Simulation summary

## gamma′-GaSe (space group R-3m)
r2SCAN+rVV10 results
heat of formation: -0.67 eV/atom
lab value: GaSe (phase not stated): formation enthalpy = -35 kcal/mol (298 K, combustion calorimetry)

## Mn₂NSe (space group No. 122)
r2SCAN results
rigidity modulus: 22 GPa
elastic modulus (E): 62 GPa

## WSeS (tungsten sulfoselenide) (space group No. 8)
r2SCAN+rVV10 results
lattice thermal conductivity along the a axis at 300 K from the Boltzmann transport equation with r2SCAN: 3.08 W/(m K)
component of the lattice thermal conductivity tensor along b at 300 K (DFT-r2SCAN, BTE): 81.04 W/(m K)
κ_ph ∥ c (300 K, BTE, r2SCAN): 65.25 W/(m K)
phonon mean free path at which the normalized cumulative κ_L reaches 0.5 (BTE with r2SCAN, T = 300 K): 197.6 nm
mean κ_lat at 300 K with no phonon–isotope scattering (r2SCAN phonon BTE): 52.96 W/(m K)
r2SCAN BTE 4ph share of heat-carrying phonon scattering at T = 300 K: 2.6 %

## Mn₃PbSrBa₂O₁₀ (space group No. 36)
r2SCAN results
V/N: 13.4 Å3/atom

## Y3Pd7Au2 (space group P4/mmm), spin-orbit: if heavy
the Boltzmann equation for a metal (r2SCAN, scaled by Ziman's formula, with PBEsol's spin-orbit correction) results
electrical resistivity due to phonon scattering at 77 K in the Ziman approximation, using r2SCAN with any correction for spin-orbit interaction: 1.74 μΩ·cm

## PdSe2 (space group C2/c)
r2SCAN results
heat of formation: -0.32 eV/atom

## InZnCsAs₂ (space group No. 131)
HSE06+D3 results
heat of formation: -0.46 eV/atom

## CdGe2I6 (space group R-3)
r2SCAN+rVV10, without spin-orbit coupling, over all directions results
electron band mass: 0.67 mₑ

## IrNb₆Si (space group No. 210), (331) facet
r2SCAN results
E_surf: 2.62 J/m^2

## Nb₂Ti₂PbBa₂KO₁₂ (space group No. 115)
r2SCAN results
ρ_calc: 6.40 g/cc
energy relative to competing phases: 28 meV per atom
cohesive energy E_c: 6.15 eV/atom
density of states at the Fermi level: 0.20 per eV per atom

## V₂NH (space group No. 164)
PBEsol results
compression modulus: 258 GPa

## SnZrSe₃ (space group No. 148), start: r²SCAN, carriers: electrons
G0W0@r2SCAN, with spin-orbit coupling where it matters, at 300 K results
G0W0 electron density-of-states effective mass: 2.41 mₑ

## pyrochlore Ta₂Sn₂O₇
HSEsol results
theoretical smallest direct gap: 2.42 eV
theoretical energy gap including spin-orbit interaction: 2.25 eV
ρ_calc: 8.05 g/cc
energy relative to competing phases: 136 meV per atom
lab value: density = 8.33 g/cm³ (sukulaite, synthetic)

## layered LCO
r2SCAN+U results
heat of formation: -1.70 eV/atom
lab value: formation enthalpy = -679.6 kJ/mol (powder, 300 K)

## Sc₃Y₂S₆ (space group No. 12)
r2SCAN+rVV10 results
heat of formation: -2.30 eV/atom

## Mo₂TaN (space group No. 129), spin-orbit: if heavy
the Boltzmann equation for a metal (on r2SCAN's electron-phonon coupling, with PBEsol's spin-orbit correction) results
resistivity due to phonon scattering at 300 K, calculated with the r2SCAN functional and any correction for spin-orbit interaction: 13.25 μΩ·cm
smallest principal value of the phonon-limited resistivity tensor at 300 K: 9.60 μΩ·cm
resistivity anisotropy ρ_max/ρ_min: 5.73
electron mean free path λ at 300 K (r2SCAN, with any SOC correction): 15.8 nm
τ_Drude (300 K, r2SCAN, SOC-corrected where applicable): 15.6 fs
r2SCAN resistivity of a square wire of width 8 nm at 300 K, including any spin-orbit correction: 24.6 μΩ·cm

## AgPtRhO4 (space group Imma)
r2SCAN results
rigidity modulus: 39 GPa
elastic modulus (E): 108 GPa

## ZnAs₂Br₂ (space group No. 166)
rev-vdW-DF2 results
theoretical energy gap: 1.08 eV

## Be8GeSi2As2Se7 (space group Pmm2)
r2SCAN results
rigidity modulus: 57 GPa
elastic modulus (E): 139 GPa

## Sn₂Mn₂Tl₃KTe₈ (space group No. 16)
r2SCAN+rVV10 results
heat of formation: -0.49 eV/atom

## ZnGeN₂ (zinc germanium nitride) (space group No. 122)
r2SCAN+rVV10 results
rigidity modulus: 103 GPa
elastic modulus (E): 261 GPa

## dibasic lead sulfate (Pb₃O₂(SO₄)) (space group No. 11)
r2SCAN results
magnetization M: 0.00 μ_B/atom

## BiScS3 (space group Pnma), gap: own, wavelength: 589, thickness: 500
r2SCAN with independent particles and r2SCANh's gap results
polarization-dependent absorption edge shift: 0.08 eV
α(589 nm): 0.00 per μm
theoretical maximum solar cell efficiency for a film 500 nm thick: 5.7 %
ion-clamped dielectric constant within the independent-particle approximation (IPA): 8.97

## Mg₂BaSi₂O₇ (space group No. 63)
r2SCAN, Reuss's bound at 300 K results
r2SCAN-calculated K_Reuss at 300 K: 77.5 GPa

## AgMg2AlTe4 (space group I-42m), carriers: holes
full matrix elements in PBEsol, on HSE06's bands results
mobility of holes computed using the full matrix elements: 65 cm² V⁻¹ s⁻¹

## MoLiO₂ (space group No. 141)
r2SCAN+U results
heat of formation: -2.06 eV/atom

## N₂H₈K₁₀LiZn₆RhF₂₈ (space group No. 1), (001) facet
r2SCAN+rVV10 results
E_surf: 0.27 J/m^2

## MnReTa₂ (space group No. 225)
r2SCAN+rVV10 results
heat of formation: -0.30 eV/atom

## Ta₂Hf₄C₅ (space group No. 166), (011̄8) facet
r2SCAN+D4 results
E_surf: 2.58 J/m^2

## CrVO4-type vanadium(III) phosphate, temperature: 300, mass of: V, mass: 109.0
Boltzmann equation in r2SCAN, with V's mass set to 109 results
remark: without scattering by spins
b-axis lattice thermal conductivity at 300 K (BTE, r2SCAN) with the atomic mass of one element changed: 17.39 W/(m K)
κ_L along c at 300 K (r2SCAN BTE, mass of one atomic species changed): 14.89 W/(m K)

## AuIrDy₂ (space group No. 225), (110) facet
r2SCAN results
workfunction: 3.36 eV

## InSbSe (space group No. 6)
r2SCAN+rVV10 results
LTC in the direction of easiest heat flow at 300 K from the phonon Boltzmann equation at the r2SCAN level: 7.03 W/(m K)